Task: estimate the MEAM (force field) result for CoCu (space group R-3m, #166) (ε_[11-20] = -0.75%, uniaxial).
Answer: energy relative to the unstrained cell 0.421 meV/atom and uniaxial stress, positive in tension -1.565 GPa

Q: What does mBJ give for Mg3Se2Te (space group P63mc, #186)?
A: The hole mass (harmonic mean over directions) is 0.665 m_e.

Q: What does PBE give for MnP-type FeP (space group Pnma)?
A: The density of states within about 0.4 eV of the Fermi level is 0.439 states/eV per atom and the largest spin moment on one atom is 0.698 μB.
When FeP (Pnma) is measured, the ordered moment is 0.46 μB (for Fe, 4.2 K, Fe I site).

Q: What does HSE06 give for AuScCl4 (space group C2/m, #12)?
A: The calculated smallest direct gap is 2.404 eV.

Task: estimate the PBE result for Ag2MnGeTe4 (space group I-42m) (remark: not the ground state).
Answer: density of states within about 0.2 eV of the Fermi level 0.314 states/eV per atom, spin polarisation near the Fermi level 31.98 % and largest spin moment on one atom 4.474 μB

Q: What does PBE+D3(BJ) give for BiSbSeTe2 (space group P21/m) (remark: without LO-TO splitting)?
A: The top optical phonon is 170 cm-1.

Q: What does PBEsol give for BaCoFeAs2 (space group I-4m2, #119) (+2% biaxial strain parallel to (001))?
A: The volume is 19.3 Å³/atom.

Task: estimate the BLYP result for Co3Ni3Cd2N2 (space group P4mm, #99).
Answer: density of states within about 0.2 eV of the Fermi level 0.643 states/eV per atom, spin polarisation near the Fermi level -27.44 % and largest spin moment on one atom 1.072 μB

Q: What does PBEsol give for TlAg2I3 (space group Cmcm, #63) (fixed CsAg2I3 cell)?
A: The calculated band gap is 2.19 eV.

Task: estimate the PBE result for a two-dimensional structure of Hf3S4Se2.
Answer: lattice constant a 3.687 Å, lattice constant b 19.12 Å, mean distance to the nearest neighbour 2.573 Å, height between the outermost atoms 3.296 Å, shortest distance from Hf to its first shell of neighbours 2.537 Å and longest distance from Hf to its first shell of neighbours 2.693 Å

Task: estimate the PET-MAD-S 1.6 (machine-learned potential) result for KAg2PS4 (space group I-42m, #121) (2 GPa).
Answer: volume 21.5 Å³/atom
Experiment gives KAg2PS4 (I-42m) at ambient pressure a volume of 22.56 Å³/atom (diffraction).

Q: What does PBE give for Ga2AlP3 (space group C222, #21) (-3% biaxial strain parallel to (010)) (remark: doubtful)?
A: The mean electron mass is 0.30 m_e.

Q: What does PBE give for InGa4P5 (space group R3m, #160)?
A: The density is 4.150 g/cm³, the mean distance to the nearest neighbour is 2.397 Å, the lattice constant a is 3.956 Å, the lattice constant c is 48.60 Å and the mean distance from the P site to its 4 nearest neighbours is 2.426 Å.

Q: What does PBEsol give for Zr2S3Se (space group Imm2, #44)?
A: The density is 4.265 g/cm³, the mean distance to the nearest neighbour is 2.566 Å, the lattice constant a is 7.295 Å, the lattice constant b is 7.382 Å, the lattice constant c is 10.34 Å and the mean distance from the Zr site to its 6 nearest neighbours is 2.580 Å.

Task: estimate the PBE result for Ag5LiF6 (space group P-3m1, #164) (fixed Na5LiF6 cell).
Answer: mean distance to the nearest neighbour 2.288 Å and mean distance from the Ag site to its 6 nearest neighbours 2.367 Å

Q: What does r²SCAN+D3(BJ) give for Ga6PAs5 (space group Cm) (-0.75% biaxial strain in the (001) plane)?
A: The mean electron mass is 0.06 m_e.

Task: estimate the PBE+D3 result for PbZn3Se2Te2 (space group Cm, #8) (+1.2% biaxial strain parallel to (010)).
Answer: energy relative to the unstrained cell 1.570 meV/atom and mean in-plane stress, positive in tension 0.662 GPa

Q: What does PBEsol give for CuAu-ordered Ga2AsSb?
A: The elastic constant C44 is 44.00 GPa, the Poisson's ratio (Hill average) is 0.251, the Vickers hardness (empirical estimate) is 5.284 GPa, the longitudinal speed of sound in a polycrystal is 4.393 km/s, the transverse speed of sound in a polycrystal is 2.533 km/s and the elastic Debye temperature is 284.2 K.

Q: What does MACE-MPA-0 (machine-learned potential) give for Nb3VC2 (space group P3m1, #156) (under +1.5% shear between [1-100] and [11-20])?
A: The energy relative to the unstrained cell is 1.117 meV/atom and the shear stress is 1.790 GPa.

Task: estimate the revPBE result for hexagonal lanthana (space group P-3m1, #164) (+3% biaxial (0001) strain at constant perpendicular cell length) (remark: without LO-TO splitting).
Answer: top optical phonon 405 cm-1
In the lab, unstrained La2O3 (P-3m1) shows a highest zone-centre phonon of 408 cm⁻¹ (single crystal, Raman spectroscopy).

Q: What does PBEsol give for In8GeSiO16 (space group P-1) (at 6 GPa)?
A: The mean electron mass is 0.21 m_e.

Task: estimate the PBE result for a two-dimensional structure of indium monosulfide (ΔL/L_0 = +1.6% along the in-plane direction orthogonal to a shortest lattice vector, other dimensions clamped).
Answer: mean electron mass 0.23 m_e

Q: What does HSE03 give for KLaZrTiO6 (space group I-4) (+3% biaxial strain in the (001) plane, other dimensions held)?
A: The calculated smallest direct gap is 3.560 eV.

Task: estimate the LDA result for CoPtGeSi (space group P4mm, #99).
Answer: volume 13.2 Å³/atom